First-principles data

ordered Ba0.25Ca0.75Se (P63/mmc) by HSE06 -> computed smallest direct gap 3.531 eV
ordered Sn0.25Ge0.75S (Pm), +1.2% biaxial strain parallel to (001) by GW (G0W0 from HSE06) -> computed smallest direct gap 2.095 eV; vs experiment: Sn0.25Ge0.75S (Pnma): smallest direct gap = 1.43 eV (nanostructure, diffuse reflectance)
B4P3N (Imm2), +3% biaxial strain parallel to (010) by HSE06 -> computed smallest direct gap 1.209 eV
LuTaSe4 (P2/c) by HSE03 -> computed smallest direct gap 1.047 eV, harmonic average of the effective mass of holes over crystal directions 0.319 m0, Voigt–Reuss–Hill shear modulus 24.72 GPa, VRH Young's modulus 65.99 GPa, Poisson's ratio ν_H in the Hill approximation 0.335, longitudinal wave velocity of the polycrystalline aggregate 3.625 km/s
AlGaTe3 (Cc), +1% biaxial strain parallel to (100) by r2SCAN -> computed smallest direct gap 0.973 eV
Ba2Bi2O2S3 (C2/m) by PBEsol -> computed smallest direct gap 1.627 eV
Pb2MgSSe2 (Imm2) by HISS -> computed smallest direct gap 1.870 eV, harmonic average of the effective mass of holes over crystal directions 0.219 m0
ordered KBa0.5Sr0.5I3 (R3), -0.5% biaxial strain parallel to (0001) by r2SCAN -> computed smallest direct gap 4.785 eV
KAgCaSeS (P-1) by DD-r2SCANH -> computed smallest direct gap 4.478 eV
t-HfO2, applied [001]–[110] shear of +5.4% by HSE06 -> computed smallest direct gap 6.491 eV, E_strain 2.328 meV atom⁻¹, τ 1.263 GPa; vs experiment: unstrained HfO2 (monoclinic, P21/c): smallest direct gap = 5.61 eV (powder, 300 K, diffuse reflectance)
RbNa2CuS2 (I4/mmm) by mBJ -> computed smallest direct gap 3.590 eV
ZnSe (P3m1), +2% biaxial strain parallel to (0001) by MS2 -> computed smallest direct gap 1.519 eV; vs experiment: ZnSe (F-43m): band gap = 2.7 eV (p-type)
SiC (P-6m2), P = 2 GPa by r2SCAN0 -> computed smallest direct gap 3.573 eV; vs experiment: SiC (3C, F-43m) at ambient pressure: smallest direct gap = 6.0 eV (298 K)
CsMg4Bi3 (P4/mmm) by PBEsol -> computed smallest direct gap 0.657 eV
Fr3CsPt2H4 (Amm2), +3% biaxial strain parallel to (100) by r2SCAN+SOC -> computed smallest direct gap 1.277 eV
SnCl2 (C2/m) by evGW@r2SCAN -> computed smallest direct gap 4.075 eV; vs experiment: SnCl2 (Pnma): band gap = 3.9 eV
ScPO4 (Cmmm), in the ScSbO4 lattice by HSEsol -> computed smallest direct gap 1.691 eV
Cs2RbI3 (P-3m1), on the lattice of Cs2RbBr3 by sX-LDA -> computed smallest direct gap 4.627 eV
HgAlSbTe (R3m) by TASK -> computed smallest direct gap 0.909 eV
Ra2SrWO6 (C2/m) by DD-RSH-CAM+SOC -> computed smallest direct gap 5.605 eV
Ca3WO6 (C2/m), +3% uniaxial strain parallel to [100] by N12-SX -> computed smallest direct gap 4.761 eV
CdPo (F-43m) by r2SCANh -> computed smallest direct gap 0.391 eV
fluorite CdF2 (Fm-3m), -2.25% uniaxial strain along [111], other dimensions held by TASK -> computed smallest direct gap 5.917 eV; vs experiment: unstrained CdF2 (Fm-3m): smallest direct gap = 8.4 eV
SrAg2Se2 (P-3m1) by HSE12s -> computed smallest direct gap 1.608 eV
YIn4N5 (I-4m2) by HSE06 -> computed smallest direct gap 1.125 eV
Ca2ZnWO6 (I4/m) by HSE06 -> computed smallest direct gap 4.719 eV
BiNbO4 (Cm) by r2SCAN -> computed smallest direct gap 3.600 eV; vs experiment: BiNbO4 (P-1): optical gap = 3.36 eV (at an unstated temperature, by diffuse reflectance, on a polycrystal)
wolframite-type MgWO4 (P2/c), +2% biaxial (001) strain at constant perpendicular cell length by HSE06 -> computed smallest direct gap 4.999 eV, E_strain 8.055 meV atom⁻¹, ⟨σ_∥⟩ (tension positive) 5.563 GPa; vs experiment: MgWO4 (P2/c): optical gap = 4.17 eV (at an unstated temperature, by ultraviolet–visible spectroscopy, on a sample made by solid-state reaction)
SnGe3Se4 (Pm) by HSE06 -> computed smallest direct gap 1.421 eV
In2Ga2AlN5 (R3m) by CAM-B3LYP+SOC -> computed smallest direct gap 4.625 eV
MgO (R3m) by HSE06 -> computed smallest direct gap 5.229 eV; vs experiment: MgO (Fm-3m): band gap = 7.7 eV (direct, optical)
ZnZrF6 (R-3), -0.8% uniaxial strain along [0001] by ωB97X -> computed smallest direct gap 14.18 eV